BaMgPt2Ga2 (C2/m)
functional: MACE-MPA-0 (machine-learned potential)
volume: 22.0 A^3/atom

cubic trisilicon tetranitride
functional: r2SCAN meta-GGA
volume: 8.2 A^3/atom
measured: Si3N4 (P63/m): volume 10.40 Å³/atom (295 K, diffraction)

Sr2CaLaTe4 (P2/m)
functional: BEEF-vdW
volume: 36.3 A^3/atom

Co2Pt (C2/m)
functional: r2SCAN meta-GGA
volume: 12.6 A^3/atom

Ti3Sn (I4/mmm)
functional: r²SCAN+D3(BJ)
volume: 17.6 A^3/atom

V2MoAl (Ama2)
functional: DFT (PBEsol)
volume: 13.9 A^3/atom

Pb2GeSe3 (C2/m)
functional: DFT (PBEsol)
volume: 26.0 A^3/atom

K5CuBi2 (R-3m)
functional: PET-OMat-S (machine-learned potential)
volume: 39.0 A^3/atom

CuFeSb (R3m)
functional: r2SCAN meta-GGA
volume: 16.7 A^3/atom

Ru4NiGe5 (C2/m)
functional: PET-OMat-S (machine-learned potential)
volume: 13.9 A^3/atom

Ti4Fe2PdPtSb4 (I-4)
functional: r2SCAN meta-GGA
volume: 18.3 A^3/atom

HfPdCuSi2 (I-4m2)
functional: PET-OMat-S (machine-learned potential)
volume: 15.0 A^3/atom